Task: estimate the DFT-PBEsol result for Nb2W2As3P5 (Cm) (-1% uniaxial strain along [010]).
Answer: E(ε) − E(0) 1.212 meV atom⁻¹ and σ_uniaxial (tensile > 0) -2.471 GPa

Task: estimate the GLLB-SC result for Cd2ZnS2Se (P3m1, trigonal) ((0001) plane strained biaxially by +1.5%).
Answer: conduction-band effective mass 0.16 m₀

Task: estimate the HSE06@PBE result for ordered Mg0.5Zn0.5HfO3 (R3, rhombohedral) (P = 6 GPa).
Answer: theoretical band gap E_g 6.5 eV

Q: What does DFT-PBE give for D022 vanadium trialuminide (I4/mmm, tetragonal)?
A: The volume is 15 Å3/atom.

Task: estimate the DFT (LDA) result for WO2Br (P4/mmm).
Answer: DOS within ~0.2 eV of E_F 0.438 states/eV per atom and average electron speed at the Fermi level 5.963 10⁵ m/s

Q: What does r2SCAN+D3(BJ) give for ordered PtSe1.75Te0.25 (Cm, monoclinic) ((001) plane strained biaxially by -1.6%)?
A: The length of lattice vector a is 10.22 Å, the cell length b is 7.426 Å, the lattice constant c is 8.405 Å, the density ρ is 9.683 g/cm³, the ⟨d_NN⟩ is 2.520 Å and the shortest Pt–X distance (X in the first shell) is 2.500 Å.

Task: estimate the DFT (r2SCAN) result for ordered Ga0.4Al0.6As (R3m, rhombohedral).
Answer: hole effective mass (harmonic mean over directions) 0.206 m₀

Q: What does DFT-PBE give for α-quartz silicon dioxide (P3221, trigonal) ((0001) plane strained biaxially by +3%)?
A: The volume is 14 Å3/atom.
In experiments on unstrained SiO2 (P3221), the volume is 12.54 Å³/atom (diffraction).

Q: What does r2SCAN+D3(BJ) give for 2H-NbSe2 (P63/mmc)?
A: The volume is 22 Å3/atom.
When it is measured, the volume is 21.44 Å³/atom (diffraction).

Q: What does DFT-PBEsol give for W2MoO9 (Cmmm, orthorhombic) ((001) plane strained biaxially by +3.6%)?
A: The mean in-plane stress σ_∥ (positive = tensile) is 14.34 GPa.

Task: estimate the DFT-PBEsol result for a sheet of WMoTe4.
Answer: CBM depth below vacuum 3.8 eV

Q: What does DFT (LDA) give for PtGa4 (Fmmm, orthorhombic) (remark: doubtful: it relaxed to a cell whose proportions differ from the given one's by over 8%)?
A: The DOS within ~0.4 eV of E_F is 0.363 states/eV per atom.